{"formula": "WPd₂Pt", "sg": "I4/mmm, #139", "xc": "WC", "density of states within about 0.2 eV of the Fermi energy [states/eV per atom]": 0.575, "average Fermi velocity [10⁵ m/s]": 4.697}
{"formula": "LaPdCuLi", "sg": "R3m", "xc": "PET-OMat-S (machine-learned potential)", "volume [A^3/atom]": 20.3}
{"formula": "Rh₃ReAs₄", "sg": "Pm, #6", "case": "(001) in-plane biaxial strain of +2%, no out-of-plane cell relaxation", "xc": "HSEsol", "calculated band-gap energy [eV]": 0.00}
{"formula": "Hf₂InC MAX phase", "case": "-1% uniaxial strain parallel to [1-100]", "xc": "MACE-MPA-0 (machine-learned potential)", "volume [A^3/atom]": 17.6}
{"formula": "AgCd₂InSe₄", "sg": "I-42m, #121", "xc": "AM05", "volume [A^3/atom]": 28.1}
{"formula": "Cu2ZnIn2S5", "sg": "Cm", "xc": "MACE-MPA-0+D3(BJ) (machine-learned potential)", "volume [A^3/atom]": 20.8}
{"formula": "Ni2Fe", "sg": "P2/m", "case": "+5.4% shear strain between [010] and [001]", "xc": "WC", "net spin moment [μB per atom]": 1.31, "experimental value": "unstrained Ni2Fe (alloy, Fm-3m): saturation moment per atom 1.444 μB (2 K, SQUID)"}
{"formula": "GeSi8C", "sg": "R3m", "case": "-4.5% uniaxial strain along [11-20]", "xc": "SCAN", "density of states within about 0.2 eV of the Fermi energy [states/eV per atom]": 0.071}
{"formula": "RuCuP", "sg": "F-43m, #216", "case": "using the RuPtP cell parameters", "xc": "PET-OMat-S (machine-learned potential)", "compression modulus [GPa]": 126}
{"formula": "CTe₂", "sg": "Pa-3, #205", "xc": "rVV10", "calculated band-gap energy [eV]": 1.05}
{"formula": "CdOsBr6", "sg": "R-3", "xc": "SevenNet-0 (machine-learned potential)", "softest optical mode frequency at q = 0 (negative if unstable) [cm^-1]": 40.18}
{"formula": "HfSnS2Te2", "sg": "P-3m1", "case": "+2% biaxial strain in the (0001) plane", "xc": "LDA", "calculated band-gap energy [eV]": 0.00}
{"formula": "Sn₉Si₇", "sg": "P3m1, #156", "case": "external pressure of 4 GPa", "xc": "HSE06", "calculated band-gap energy [eV]": 0.00}
{"formula": "CsHN₂MoO₉", "sg": "P2₁/c, #14", "xc": "PBEsol", "calculated lowest direct band-gap energy E_dir [eV]": 3.491}
{"formula": "W₂RuCo₂Si₄", "sg": "P3m1, #156", "xc": "optB86b-vdW", "remark": "doubtful: it includes the strain energy of another functional's geometry", "ΔH_f [eV per atom]": -0.22}
{"formula": "MnFe₈Pt₂Pd", "sg": "Amm2, #38", "case": "[001]–[010] shear strain: +2.25%", "xc": "r2SCAN", "remark": "not the ground state; doubtful: the cells may differ in a second way, such as a distortion that only some of them made, so their differences needn't come from the stated change", "density of states within about 0.4 eV of the Fermi energy [states/eV per atom]": 0.636}
{"formula": "La₂Pt₃Hg₃", "sg": "Amm2, #38", "case": "(001) in-plane biaxial strain of -2.4%, no out-of-plane cell relaxation", "xc": "PET-OMAD-S (machine-learned potential)", "strain energy E_s [meV atom⁻¹]": 18.50, "average in-plane stress (tensile positive) [GPa]": -6.017}
{"formula": "double perovskite Cs₂NaYbCl₆", "case": "ε_biax = +1.2% in the (001) plane", "xc": "TASK", "CBM effective mass [mₑ]": 1.62}
{"formula": "Pd₄AuCuSn₂", "sg": "Pmmm, #47", "case": "(001) in-plane biaxial strain of -4.5%, no out-of-plane cell relaxation", "xc": "PBEsol", "calculated band-gap energy [eV]": 0.00}
{"formula": "BaCu₂TiS₄", "sg": "I222, #23", "case": "external pressure of 4.5 GPa", "xc": "r2SCAN", "directional harmonic mean hole mass ⟨1/m_h*⟩⁻¹ [mₑ]": 0.376}
{"formula": "BaZrPd2Sb2", "sg": "P-3m1", "case": "+3% biaxial strain in the (0001) plane", "xc": "WC", "density of states within about 0.2 eV of the Fermi energy [states/eV per atom]": 0.578}
{"formula": "CsMg₃ZnPAs₂", "sg": "Pmm2, #25", "case": "ε_biax = -1.5% in the (010) plane", "xc": "r2SCAN", "unit cell dimension a [angstrom]": 4.211, "length of lattice vector b [angstrom]": 4.453, "unit-cell parameter c [angstrom]": 10.52, "crystal density [g/cm3]": 3.803, "average nearest-neighbor distance [angstrom]": 2.713, "minimum distance from Zn to its nearest neighbors [angstrom]": 2.467}
{"formula": "Pd₃Al₂Sn₃", "sg": "R-3m, #166", "xc": "HSE06", "calculated band-gap energy [eV]": 0.00}
{"formula": "Ti4TaAl5", "sg": "P4/mmm", "case": "+1.6% biaxial strain in the (001) plane, other dimensions held", "xc": "r2SCAN", "density of states within about 0.2 eV of the Fermi energy [states/eV per atom]": 0.740, "strain energy E_s [meV atom⁻¹]": 7.059, "average in-plane stress (tensile positive) [GPa]": 4.609}